Calculated properties

| crystal | symmetry | system | functional | remark | result | observed |
|---|---|---|---|---|---|---|
| V8Cr | I4/mmm | - | PBEsol | - | elastic stiffness constant C33 321.7 GPa; elastic stiffness constant C44 16.80 GPa; Poisson's ratio (Voigt–Reuss–Hill average) 0.415; longitudinal wave velocity of the polycrystalline aggregate 6.170 km s⁻¹; polycrystalline transverse sound velocity 2.350 km s⁻¹; Debye characteristic temperature from elastic data 340.0 K | - |
| Na2CuSbS4 | Amm2, #38 | -1.5% biaxial strain in the (001) plane | PBEsol+DMFT | - | max. long-lived d moment (PM state) 0.062 μ_B; instantaneous d-shell moment (maximum over sites) 0.432 μ_B; quasiparticle mass renormalisation 1.022 | - |
| MgSc2Se2Te2 | C2, #5 | on the lattice of MgAl2Se2Te2 | PBEsol | - | harmonic mean of the directional hole effective masses 1.563 m_e | - |
| C14 YOs2 | P6_3/mmc, #194 | - | LDA | - | D(E) averaged from about 0.4 eV below to about 0.4 eV above E_F 0.940 states/eV per atom | - |
| Mn2FeNi2CoAl2 | P-4m2, #115 | - | PBEsol | - | elastic stiffness constant C13 161.8 GPa; elastic stiffness constant C33 262.0 GPa; elastic stiffness constant C44 150.3 GPa; max. atomic spin moment m_s 2.900 μ_B; Poisson's ratio (Voigt–Reuss–Hill average) 0.287; longitudinal wave velocity of the polycrystalline aggregate 6.728 km s⁻¹ | - |
| chalcopyrite AgGaTe2 | - | - | WC | - | calculated energy band gap 0.3 eV | band gap = 1.32 eV |
| M'-LuTaO4 | P2/c, #13 | +2% biaxial strain in the (100) plane, other dimensions held | r2SCAN | - | effective mass of electrons 2.13 m_e | - |
| TiFeNiAl | F-43m, #216 | - | PBEsol | - | incompressibility 189 GPa | - |
| B2PAs | R3m, #160 | +1.2% biaxial strain in the (10-10) plane | evGW@r²SCAN | - | calculated energy band gap 1.7 eV | - |
| NiAg | Pmma, #51 | spins alternating (100) planes | TM | - | calculated energy band gap 0.0 eV | - |
| In2C3N6 | C2/m, #12 | - | HSE06 | - | mean atomic volume 12 Å³ per atom | - |
| MgCd2HgSe4 | P3m1, #156 | - | LDA | doubtful: the gap is so narrow that the bands may be inverted | harmonic mean of the directional hole effective masses 0.116 m_e | - |
| CoNiInSb | Pmma, #51 | +3% biaxial strain in the (100) plane, other dimensions held | r2SCAN | - | total magnetic moment per atom 0.3 μ_B/atom | - |
| SiAsS3 | C2/m, #12 | - | GW (G0W0 from PBE) | - | optical absorption threshold at 10 per micron 2.907 eV; reflectivity R(λ = 589 nm) 27.33 %; real refractive index (589 nm) 3.191; k at 589 nm 0.000; real refractive index (193 nm) 1.586; k at 193 nm 1.382 | - |
| HfTaW2C4 | C2/m, #12 | +0.8% biaxial strain in the (001) plane | PET-OMat-S (machine-learned potential) | - | mean atomic volume 11 Å³ per atom | - |
| monoclinic AlNbO4 | - | - | HSE06+BSE | - | binding energy of the first direct exciton 1.104 eV; excitation energy of the lowest-lying bright excitonic state 4.533 eV; RI at 589 nm (incl. excitons) 2.074 | - |
| Cd7ZnSeTe7 | R3m, #160 | +1% biaxial strain in the (0001) plane | PBEsol | - | mean atomic volume 33 Å³ per atom | - |
| Ca4Se3 | R-3m | +1.5% biaxial strain in the (11-20) plane, other dimensions held | PET-OMAD-S (machine-learned potential) | - | E(ε) − E(0) 3.276 meV/atom; mean in-plane stress (negative in compression) 1.272 GPa | - |
| CuBC4N4 | P-43m, #215 | - | SCAN | - | calculated energy band gap 3.4 eV | - |
| MgZn6Te7 | R3m, #160 | - | PET-OMat-S (machine-learned potential) | - | mean atomic volume 30 Å³ per atom | - |
| Sn2Ge2SeTe3 | Pm, #6 | +0.8% uniaxial strain along [010] | r²SCAN+rVV10 | - | first-shell Ge bond distance (max.) 2.802 Å; mean lateral strain ε_lat -0.353 % | - |
| MgZr4InC2 | P-6m2, #187 | - | HSE06 | - | calculated energy band gap 0.0 eV | - |
| pseudowollastonite-type SrSiO3 | - | +1.2% uniaxial strain along [010] | PET-OMat-S (machine-learned potential) | - | E(ε) − E(0) 0.529 meV/atom; uniaxial normal stress (compression negative) 0.911 GPa | - |
| spinel Si3N4 | - | +1.5% biaxial strain in the (111) plane | TM | - | optical absorption threshold at 10 per micron 5.653 eV; reflectivity R(λ = 589 nm) 16.29 %; real refractive index (589 nm) 2.354; k at 589 nm 0.000; real refractive index (193 nm) 3.084; k at 193 nm 0.415 | unstrained Si3N4 (amorphous): refractive index = 2.05 (infrared) |
| K4OBr2 | I4/mmm, #139 | +2% uniaxial strain along [110] | vdW-DF-cx | - | E(ε) − E(0) 0.937 meV/atom; uniaxial normal stress (compression negative) 0.470 GPa | - |
| TmNiGe | P6_3/mmc, #194 | - | HSE06 | - | D(E) averaged from about 0.2 eV below to about 0.2 eV above E_F 0.439 states/eV per atom; spin polarization near the Fermi level -1.14 %; max. atomic spin moment m_s 1.992 μ_B | - |
| Cs2MnF6 | P-3m1, #164 | -1% biaxial strain in the (0001) plane | r2SCAN | doubtful | harmonic mean of the directional hole effective masses 7.514 m_e | - |
| C6H3Cl2NO2 | P21/m | at 6 GPa | rVV10 | - | harmonic mean of the directional hole effective masses 3.124 m_e | - |
| Pt3Ni5 | I-4m2 | - | LDA | - | D(E) averaged from about 0.2 eV below to about 0.2 eV above E_F 1.741 states/eV per atom; spin polarization near the Fermi level -47.04 %; max. atomic spin moment m_s 0.678 μ_B | - |
| Fr3HCl2 | P-3m1 | - | r2SCAN | - | mean atomic volume 42 Å³ per atom | - |
| Hf4S6SeTe | P3m1, #156 | - | rev-vdW-DF2 | - | D(E) averaged from about 0.4 eV below to about 0.4 eV above E_F 0.200 states/eV per atom | - |
| CaHF | P-43m, #215 | - | HSE06 | - | optical absorption threshold at 10 per micron 5.061 eV; reflectivity R(λ = 589 nm) 5.773 %; real refractive index (589 nm) 1.633; k at 589 nm 0.000; real refractive index (193 nm) 1.948; k at 193 nm 0.483 | - |